vdW-DF-C09 gives orthorhombic TiV3C4 in Pmm2 a volume per atom of 12 A^3/atom.
When unstrained HfO2 (P21/c) is measured, the volume is 11.53 Å³/atom (diffraction). DFT (PBEsol) predicts that m-HfO2 (under biaxial strain of -1% in the (010) plane) has a volume per atom of 11 A^3/atom.
PET-OMAD-S (machine-learned potential) predicts that tetragonal CuScCl4 in I-4 has a volume per atom of 27 A^3/atom.
DFT (r2SCAN) predicts that MgAg2SnSe4 in I-4 has a volume per atom of 27 A^3/atom.
rVV10 gives HfPt4Se9Te in P3m1 (+0.8% biaxial strain in the (0001) plane) a volume per atom of 23 A^3/atom.
WC predicts that L12 TiAl3 in Pm-3m has a volume per atom of 15 A^3/atom.
DFT (r2SCAN) predicts that tetragonal Ti2VZn in P4/mmm has a volume per atom of 15 A^3/atom.
In the lab, Nb (Im-3m) shows a volume of 17.98 Å³/atom (diffraction). revTPSS predicts that cubic Nb in Pm-3n has a volume per atom of 18 A^3/atom.
DFT (PBEsol) predicts that tetragonal HfTiWN3 in I4mm has a volume per atom of 10 A^3/atom.
DFT (PBEsol) predicts that tetragonal La2FeAlO6 in I4/m (remark: not the ground state) has a volume per atom of 11 A^3/atom.
DFT (r2SCAN) gives monoclinic Hf2ZrN4 in C2/m a volume per atom of 13 A^3/atom.
DFT (PBEsol) gives Sr6Te4SSe in C2/m a volume per atom of 33 A^3/atom.